At the r2SCAN+U level, the strontium cobalt oxide Sr2Co3O8 (P-1, #2) (remark: the magnetic order is undecided) shows a magnetic moment of 0.0 μB per atom. According to DFT-r2SCAN, ZrSnTe (P4/nmm) has a volume of 25 Å³ per atom. According to DFT-HSE06, Al(CO3)(OH) (Cc) has a theoretical band gap of 6.9 eV. According to DFT-PBE, KNO3 (P4bm, #100) has a theoretical least direct gap of 3.50 eV. At the r2SCAN+D4 level, (N2H4)(Se6Br4) (P-1) shows a magnetic moment of 0.0 μB per atom. According to r2SCAN+rVV10, β-Pb3(PO4)2 (R-3m, #166) has a magnetic moment of 0.0 μB per atom. At the DFT-r2SCAN level, CeMgF6 (Fm-3m) (metal: Mg) shows a reduction limit against Mg of 3.55 V, a capacity for Mg of the first step of reduction of 77 mAh/g, an oxidation limit against Mg of 5.75 V and a capacity for Mg of the first step of oxidation of 193 mAh/g. According to r2SCAN+rVV10, the rubidium lithium indium bromide Rb2LiInBr6 (Fm-3m, #225) has a volume of 31 Å³ per atom. At the DFT-r2SCAN level, the cobalt oxide Co2O3 (C2/m, #12) shows a magnetic moment of 0.0 μB per atom. At the DFT-PBE level, Li2B2S5 (Cmcm, #63) shows a formation energy of -0.7 eV per atom. According to DFT-r2SCAN, SrHg2Tl (Fm-3m) has a magnetic moment of 0.0 μB per atom. When Cu3VS4 (P-43m) is measured, the volume is 19.59 Å³/atom (diffraction). According to r2SCAN+rVV10, the copper vanadium sulfide Cu3VS4 (I-42m, #121) has a volume of 18 Å³ per atom. At the r2SCAN+rVV10 level, KMnP (P4/nmm) shows a density of 3.11 g/cm³, an energy above competing phases of -137 meV/atom and a cohesive energy of 3.34 eV/atom. At the r2SCAN+rVV10 level, the sodium cobalt oxide Na2CoO3 (Cmc2_1, #36) shows a largest atomic moment of 2.80 μB, a magnetisation of 0.00 T and a lead of parallel spins over the best other order of -309 meV per magnetic atom. At the DFT-r2SCAN level, the potassium iridium fluoride KIrF5 (C2/c, #15) shows a density of 5.07 g/cm³, an energy above competing phases of -1 meV/atom and a cohesive energy of 3.92 eV/atom. According to DFT-PBE, BaSn(PO4)2 (C2/m, #12) has a magnetic moment of 0.0 μB per atom.